Simulation summary

Within PBEsol, W substituting for Ga in wurtzite GaN (space group P63mc) (under +0.75% of biaxial strain in the (0001) plane, 1 in 18) (remark: doubtful: the moment doesn't fit the electron count, so bands are partly filled on this k-mesh) is found to have a calculated max. energy gap near EF of 1.806 eV and a calculated energy of the lowest unoccupied state relative to the highest occupied state of 0.000 eV. In the lab, undoped GaN (P63mc) shows a band gap of 3.34 eV.
MoSe6Te2W3 (space group #6) was studied in PBE0, where its calculated max. energy gap near EF equals 1.892 eV and its calculated energy of the lowest unoccupied state relative to the highest occupied state equals 1.892 eV.